{"compound": "Cd4P2I3", "space_group": "Pbca", "method": "optB88-vdW", "formation energy from the elements [eV per atom]": -0.36}
{"compound": "rock-salt thulium arsenide", "space_group": "Fm-3m", "method": "vdW-DF3-opt2", "lattice parameter a [Å]": 5.691, "experimental value": "a = 5.719 Å (NaCl structure)"}
{"compound": "CuH", "space_group": "P63mc", "method": "HSEsol", "single-crystal elastic constant C33 [GPa]": 169, "single-crystal elastic constant C44 [GPa]": 42.0, "single-crystal elastic constant C66 [GPa]": 38.3}
{"compound": "L21 Ru2MnGe", "method": "r2SCAN+D3", "formation energy from the elements [eV per atom]": -0.38}
{"compound": "CaFe2O4-type strontium indate", "method": "DFT (LDA)", "lattice parameter a [Å]": 9.693, "b lattice parameter [Å]": 3.243, "cell length c [Å]": 11.383, "experimental value": "a = 9.809, b = 3.265, c = 11.449 Å (diffraction, on the paper's own axes)"}
{"compound": "lithium triniobate", "space_group": "P21/c", "method": "DFT-PBEsol", "lattice parameter a [Å]": 7.470, "b lattice parameter [Å]": 5.016, "cell length c [Å]": 15.286, "crystallographic angle β [°]": 107.39, "experimental value": "a = 7.459, b = 5.034, c = 15.27 Å (crystal structure determination, on the paper's own axes)"}
{"compound": "CsCl-type LaAg", "space_group": "Pm-3m", "method": "HSEsol", "single-crystal elastic constant C33 [GPa]": 79.4, "single-crystal elastic constant C44 [GPa]": 26.0, "single-crystal elastic constant C66 [GPa]": 26.0, "experimental value": "C44 = 20.9 GPa (270 K, elastic constant measurement)"}
{"compound": "MnPd", "space_group": "Pm-3m", "method": "PBE+D3", "remark": "in its own antiferromagnetic order", "net magnetic moment μ [μB/atom]": 0.00}
{"compound": "CdSc2S4", "space_group": "Fd-3m", "method": "HSEsol", "theoretical Eg [eV]": 1.83, "experimental value": "optical gap = 2.3 eV (spinel, optical absorption)"}
{"compound": "Li2Mo2O5(SeO3)2", "space_group": "Pmn21", "method": "PBE+D3", "lattice parameter a [Å]": 8.307, "b lattice parameter [Å]": 16.701, "cell length c [Å]": 19.273}
{"compound": "MoPt2-type VPt2", "method": "rVV10", "formation energy from the elements [eV per atom]": -0.51, "experimental value": "formation enthalpy = -111.6 kJ/mol (direct synthesis calorimetry at 1473 K)"}
{"compound": "Cs2CdSn3Se8", "space_group": "P212121", "method": "r2SCANh", "V/N [Å³ per atom]": 35.4, "experimental value": "volume = 33.44 Å³/atom (293 K, diffraction)"}
{"compound": "barium sulfate", "space_group": "Pnma", "system": "on the r2SCAN structure", "method": "diffusion Monte Carlo", "E_coh [eV per atom]": 5.09, "experimental value": "cohesive energy = 2929 kJ/mol (298 K, enthalpy of atomisation at 298.15 K)"}
{"compound": "Ba2YCu3O7", "space_group": "Pmmm", "method": "DFT (LDA)", "longitudinal sound velocity [km/s]": 5.94, "transverse sound velocity [km/s]": 3.19, "T_Debye [K]": 453, "experimental value": "longitudinal speed of sound = 4.2 km/s (ceramic, 300 K), transverse speed of sound = 2.6 km/s (ceramic, 300 K), Debye temperature = 410 K (calorimetric, C/T vs T^2 fit, T^2 = 25-81 K^2, Schottky part omitted, low-temperature specific heat)"}
{"compound": "alpha-ferric oxide", "space_group": "R-3c", "method": "r2SCAN+U", "G_iso [GPa]": 92.8, "polycrystalline elastic modulus E [GPa]": 243, "Poisson's ratio (polycrystalline average)": 0.312, "single-crystal elastic constant C11 [GPa]": 360, "single-crystal elastic constant C12 [GPa]": 170, "single-crystal elastic constant C13 [GPa]": 142, "experimental value": "shear modulus = 91 GPa (hematite, 298 K), Young's modulus = 200 GPa (hematite, approximate), Poisson's ratio = 0.308 (hematite, polycrystal, 298 K, ultrasonic interferometry), C11 = 355.9 GPa (single crystal, 298 K, ultrasonic)"}
{"compound": "BaCuTeF", "space_group": "P4/nmm", "system": "on the r2SCAN structure", "method": "HISS", "theoretical Eg^dir [eV]": 2.26, "experimental value": "band gap = 2.3 eV (P4/nmm, 298 K, bulk)"}